With rVV10, we obtain for krypton [Fm-3m] a bulk modulus of 5 GPa. Experiment gives Kr (fcc, Fm-3m) a bulk modulus of 3.4 GPa (0 K). Calculations on GaAlSe3 [Cmc21] (-1% uniaxial strain along [001]) with HSE06+D3(BJ) yield a calculated Eg of 1.79 eV. With rev-vdW-DF2, we obtain for CrPTe3 [C2/m] (+2% biaxial strain in the (001) plane) a mean atomic volume of 27.5 A^3/atom. With PET-OMAD-S (machine-learned potential), we obtain for ScAu [Pm-3m] a G_Hill of 39.21 GPa, an isotropic Young's modulus in the Voigt–Reuss–Hill (VRH) scheme of 105.0 GPa, an elastic stiffness c11 of 142.0 GPa, an elastic stiffness c12 of 91.42 GPa, an elastic stiffness c44 of 52.60 GPa and a polycrystalline Poisson's ratio ν (Hill average) of 0.338. Calculations on tetradymite Bi2Te2S (+4.5% shear strain between [1-100] and [0001]) with M06-SX yield a calculated smallest direct gap of 0.807 eV. In experiments on unstrained Bi2Te2S (R-3m), the band gap is 0.22 eV (polycrystal, from the Seebeck coefficient against temperature). Calculations on Si3CS8 [C2] with DFT-r2SCAN yield a formation energy of -0.36 eV per atom. Calculations on Y4SnTe4 [C2/m] with MACE-MPA-0 (machine-learned potential) yield a bulk modulus of 34 GPa. With MACE-MPA-0 (machine-learned potential), we obtain for indium tantalate [Pnc2] a mean atomic volume of 12.5 A^3/atom. Experimentally, InTaO4 (P2/c) has a volume of 11.98 Å³/atom (diffraction). With DFT-PBEsol, we obtain for SrPdS [I41md] a mean atomic volume of 20.9 A^3/atom. With HSE03+SOC, we obtain for Hf3Ge2 [P4/mbm] (+4.5% shear strain between [001] and [110]) a near-Fermi-level density of states (DOS, window half-width ≈ 0.2 eV) of 0.541 states/eV per atom. With rSCAN, we obtain for body-centered cubic elemental silver (at 2.5 GPa) a calculated Eg of 0.00 eV. Experiment gives Ag (Fm-3m) at ambient pressure a band gap of 0 eV (a metal, no gap). Calculations on ZrPd2Cu [I4/mmm] with RPA@r²SCAN yield a formation energy of -0.64 eV per atom. Calculations on CsMg3CdP3 [Pmm2] with MACE-MPA-0 (machine-learned potential) yield a formation energy of -0.54 eV per atom. Calculations on tetraindium triselenide [Pnnm] (+3.6% shear strain between [010] and [001]) with PET-MAD-S 1.6 (machine-learned potential) yield a strain energy of 2.676 meV atom⁻¹ and a shearing stress of 0.837 GPa. With DFT-PBEsol, we obtain for MgCo6As4 [P-6m2] (remark: doubtful) a formation energy of -0.36 eV per atom. With DFT-PBEsol, we obtain for Sr3RuFe2O9 [P-3m1] (-0.5% biaxial strain in the (11-20) plane) a net magnetic moment μ of 0.64 μB per atom.